Computed values

crystal	space group	system	lab value	theory	remark	result
Cd₃SSeTe	#8	-	-	LDA	-	theoretical band gap 0.17 eV
SnGeSb<sub>2</sub>Te<sub>5</sub> (010) surface	Cm	film thickness 9.3 Å	-	r2SCAN	-	work function 4.81 eV
Hf<sub>2</sub>PS<sub>2</sub>Cl	-	two-dimensional crystal	-	HSE06	doubtful	ionization potential 5.73 eV
In2AlP2As	Cm	(010) surface, 6.2 Å film	-	r2SCAN	-	surface energy γ 0.80 J/m2
hexagonal zinc(II) selenide (10-10) surface	-	film thickness 13.8 Å	ZnSe (F-43m): ionisation energy = 6.82 eV (vacuum-cleaved surface)	PBE+D3(BJ)	-	ionization potential 5.71 eV
calcite lutetium borate	-	Cl<sub>O</sub> defect, doped with 5.56% chlorine	-	revPBE	-	net spin magnetisation per cell 1 Bohr magnetons
ZrLi<sub>2</sub>TeO<sub>6</sub>	R3	neutral V<sub>Zr</sub> defect, 40-atom supercell	-	PBEsol	-	net spin magnetisation per cell 4.001 Bohr magnetons; maximum site-projected spin moment 0.564 Bohr magnetons
AlGaAsSb (11-20) surface	P3m1	film thickness 8.3 Å	-	PBEsol	-	CBM depth below vacuum 4.06 eV
In<sub>5</sub>As<sub>4</sub>Sb	Cm	-	-	PBEsol	-	cell length a 7.563 Å; unit cell dimension b 4.367 Å; c 18.03 Å
vanadium dioxide(R)	-	-	volume = 9.77 Å³/atom (diffraction)	PBE	-	atomic volume 10.0 A^3/atom
CaH<sub>4</sub>CdO<sub>4</sub>	P2/m	-	-	LDA	-	theoretical minimum direct energy gap 2.561 eV
γ-lithium aluminum oxide (001) surface	-	film thickness 6.3 Å	-	PBE	-	ionization potential 6.32 eV
Ni<sub>7</sub>Fe<sub>3</sub>Mn<sub>2</sub>	Fmmm	Ag<sub>Ni</sub> defect (next to 4 Fe, 4 Mn and 4 Ni), doped with 14.3% silver	-	r2SCAN+rVV10	-	average DOS within approximately ±0.4 eV of the Fermi level 0.642 states/eV per atom; spin polarization near the Fermi level -56.33 %; net spin magnetisation per cell 21.17 Bohr magnetons; maximum site-projected spin moment 3.677 Bohr magnetons
GaAl<sub>3</sub>As<sub>4</sub>	P-43m	-	Ga0.25Al0.75As (alloy, F-43m): band gap = 2.0 eV (300 K, indirect, Schottky barrier photoresponse)	GW (G₀W₀@PBE)	-	theoretical band gap 1.83 eV
3R-molybdenum disulphide	R3m	two-dimensional crystal, 2-layer	-	rev-vdW-DF2	-	m<sub>e</sub>* 0.47 m_e
ZnCd<sub>2</sub>MgTe<sub>4</sub>	Cm	-	-	revPBE+D3(BJ)	doubtful: it includes the strain energy of another functional's geometry	enthalpy of formation -0.38 eV atom⁻¹
RhCo	P-6m2	(11-20) surface, 8.0 Å film	-	r2SCAN+rVV10	-	net spin moment 1.53 Bohr magnetons per atom
Sn<sub>2</sub>TiS<sub>6</sub>	C2/m	-	-	PET-OMat-S+D3(BJ) (machine-learned potential)	-	enthalpy of formation -0.78 eV atom⁻¹
ZrHfGeSi<sub>3</sub>N<sub>8</sub>	Pm	-	-	r2SCAN+D3(BJ)	-	theoretical band gap 2.62 eV
GaAl5As6	P3m1	Si substituting for As (site 4 of 6), 4.17% Si	-	PBEsol	-	cell length a 4.003 Å; c 19.85 Å; average nearest-neighbor distance at the 4-coordinate dopant site 2.428 Å; relative change in mean atomic volume -0.049 %
GeSi<sub>2</sub>O<sub>6</sub>	C2	Al<sub>Si</sub> defect, 1-in-8 replacement	-	PBEsol	-	cell length a 8.686 Å; unit cell dimension b 4.968 Å; c 5.513 Å; average nearest-neighbor distance at the 4-coordinate dopant site 1.746 Å; relative change in mean atomic volume 1.862 %
In<sub>3</sub>NPAs (11-20) surface	P3m1	film thickness 4.0 Å	-	MACE-MPA-0 (machine-learned potential)	-	surface energy γ 0.32 J/m2
GeSiCSn (11-20) surface	P3m1	film thickness 3.7 Å	-	PBEsol	-	theoretical band gap 0.73 eV
TiGe<sub>3</sub>O<sub>8</sub>	P3m1	-	-	HSE06	doubtful: it includes the strain energy of another functional's geometry	enthalpy of mixing ΔH<sub>mix</sub> from the P63/mmc end members TiO<sub>2</sub> and GeO<sub>2</sub> -24.01 meV/atom
SnHfS<sub>4</sub>	C2/m	two-dimensional crystal, 3-layer	-	LDA	-	ionization potential 6.65 eV
CrTiN<sub>2</sub>	P4/mmm	-	-	PET-OMat-S (machine-learned potential)	without LO-TO splitting	top zone-centre optical mode 507 cm-1
AlGaN<sub>2</sub> (11-20) surface	P3m1	film thickness 9.4 Å	-	PBE+D3(BJ)	-	ionization potential 5.82 eV
WTaTe4	P-6m2	neutral W vacancy, 24-atom cell	-	rev-vdW-DF2	-	average displacement of first-nearest-neighbor atoms away from the defect site -0.065 Å; maximum host-atom displacement 0.154 Å
corundum-type indium(III) oxide (0001) surface	R-3c	film thickness 7.3 Å	In2O3 (Ia-3): ionisation energy = 8.15 eV	HSE06@PBE	-	ionization potential 7.64 eV
GaIn<sub>2</sub>PAs<sub>2</sub>	P1	neutral In<sub>Ga</sub> defect (next to 3 As and 1 P), 24-atom supercell	-	PBEsol+D3	-	theoretical E<sub>gap</sub> (HOMO-LUMO) 0.000 eV
3R-MoSSe	-	-	-	rev-vdW-DF2	-	enthalpy of formation -0.87 eV atom⁻¹
skippenite (Bi2Se2Te)	R-3m	sheet, 1 layer	-	r2SCAN+D3(BJ)	-	enthalpy of formation -0.29 eV atom⁻¹